PBE+D3(BJ) run on monoclinic TiSnS2Se2 in P2/m, No. 10, (100)-plane biaxial strain: -1% finished: unit-cell edge length a = 5.855 Å, lattice parameter b = 3.522 Å, unit-cell edge length c = 6.332 Å, volumetric mass density = 4.943 g cm⁻³, ⟨d_NN⟩ = 2.503 Å, minimum first-shell distance around Sn = 2.562 Å
GFN1-xTB (tight binding) run on Al2PAs in Ima2 finished: average volume per atom = 21.4 Å³ per atom
DFT (PBE) run on tetragonal CuO in P42/mmc, No. 131, (001)-plane biaxial strain: +1.5% finished: density of states N(E) averaged over approximately E_F ± 0.2 eV = 0.548 states/eV per atom, average v_F = 3.018 10⁵ m/s, strain energy = 1.450 meV/atom
PET-OMat-S (machine-learned potential) run on tetragonal MnZnTe2 in P-4m2, No. 115 (remark: not the ground state) finished: formation energy = -0.29 eV per atom
DFT (LDA) run on cubic K2WCl6 in Fm-3m, No. 225 finished: density of states N(E) averaged over approximately E_F ± 0.2 eV = 1.042 states/eV per atom
optB88-vdW run on hexagonal TaNb5As6 in P-6m2, No. 187 finished: calculated energy band gap = 0.00 eV
vdW-DF-cx run on matlockite-type BiOCl (remark: doubtful: it relaxed to a cell whose proportions differ from the given one's by over 8%) finished: average volume per atom = 18.7 Å³ per atom [lab value: volume 18.59 Å³/atom (diffraction)]
RPBE run on NbMoTe4, two-dimensional (2D) nanosheet finished: density of states N(E) averaged over approximately E_F ± 0.2 eV = 0.771 states/eV per atom
DFT (PBE) run on tetragonal ordered Hf0.5Ti0.5O2 in I-4m2, No. 119, (100)-plane biaxial strain: -3% finished: unit-cell edge length c = 9.858 Å, volumetric mass density = 6.419 g cm⁻³, ⟨d_NN⟩ = 1.965 Å, minimum first-shell distance around Hf = 1.987 Å, first-shell Hf bond distance (max.) = 2.198 Å, out-of-plane strain ε_⊥ for the (100) orientation = 2.304 % [lab value: unstrained Hf0.5Ti0.5O2 (Pbcn): density 7.21 g/cm³]
PBE+D3(BJ) run on hexagonal ordered InGa0.5Al0.5O3 in P-6m2, No. 187 finished: hole effective mass (harmonic mean over directions) = 1.794 m₀, arithmetic mean of the Voigt and Reuss shear moduli = 76.42 GPa, modulus of elasticity (Hill average) = 199.8 GPa, c11 = 261.4 GPa, c12 = 136.2 GPa
PET-MAD-S 1.6+D3(BJ) (machine-learned potential) run on monoclinic ordered Cd0.5Hg0.5Cl2 in C2/m, No. 12 finished: softest optical mode frequency at q = 0 (negative if unstable) = 34.32 1/cm
DFT (PBEsol) run on orthorhombic TaReSi in Ima2, No. 46, (100)-plane biaxial strain: +1% finished: average volume per atom = 14.9 Å³ per atom